When Cu2O (Pn-3m) is measured, the volume is 12.96 Å³/atom (diffraction). cuprite Cu2O was studied in DFT-LDA, where its cell volume per atom equals 12.4 Å³ per atom.

SiC (P-6m2) was studied in DFT (PBEsol), where its electronic DOS in a window of about ±0.2 eV centered on the Fermi energy equals 0.289 states/eV per atom, its average Fermi velocity equals 10.82 10⁵ m/s and its ΔE relative to the ZB phase equals 1236 meV atom⁻¹.